Calculated properties

Calculations on HfWTe₈ (P422) with PBEsol yield a theoretical Eg of 0.00 eV.

With PBE, we obtain for Ti₂N₂O (Cc) (ε_biax = -1.2% in the (001) plane) a theoretical Eg of 1.49 eV.

Calculations on ZrMoS₄ (P6̄m2) with LDA+SOC yield a theoretical Eg of 0.00 eV.

With HSE06@PBE, we obtain for ordered Hf₀.₂₅Zr₀.₇₅O₂ (P4̄2m) a theoretical Eg of 6.15 eV.

Calculations on Si₅C₃Ge₂ (Cm) (+2.4% [001] uniaxial strain) with PBE+D3 yield a theoretical Eg of 0.00 eV.

Calculations on InS (P6̄m2) (ε_biax = +3% in the (0001) plane) with B3PW91 yield a theoretical Eg of 1.30 eV. Measurements on unstrained InS (orthorhombic, Pnnm) find a band gap of 2.07 eV (4.2 K).

Calculations on WMoS2Se2 (P3m1) with HSE06@PBE yield a theoretical Eg of 1.16 eV. Measurements on WMoS2Se2 (alloy, P63/mmc) find an optical gap of 1.74 eV (nanostructure, UV-Vis absorbance).

With LDA, we obtain for ordered Sn₀.₂₅Ge₀.₇₅O₂ (C2/m) (+0.5% [001] uniaxial strain) (remark: doubtful: the cell may not be fully relaxed) a theoretical Eg of 1.46 eV.

With AM05, we obtain for FePtNi₂ (P6̄m2) a theoretical Eg of 0.00 eV.

With PBE0@PBE, we obtain for ordered Mg₀.₅Zn₀.₅O (P3m1) a theoretical Eg of 4.21 eV. As measured, Mg0.5Zn0.5O (alloy) has a band gap of 4.5 eV (film, metastable solid solution).

With HSE06@PBE, we obtain for Ge2N2O (Cmc21) (-3.6% biaxial strain in the (100) plane, other dimensions held) a theoretical Eg of 4.25 eV.

With PBE, we obtain for SnGe (Fmmm) (+1.5% biaxial strain in the (001) plane) a theoretical Eg of 0.00 eV.

Calculations on HfNbTi2Si4 (Pmm2) (at 12 GPa) with TPSS yield a theoretical Eg of 0.00 eV.

Calculations on a two-dimensional (2D) nanosheet of ZrCl (in-plane εxx = εyy = +0.8%) with LDA yield a theoretical Eg of 0.00 eV.

Calculations on ordered AlAs₀.₅Sb₀.₅ (P4̄m2) (-2% [100] uniaxial strain) with HSE06 yield a theoretical Eg of 1.29 eV.

With rev-vdW-DF2, we obtain for Al2B3N4P (Cm) (at 4.5 GPa) a theoretical Eg of 0.20 eV.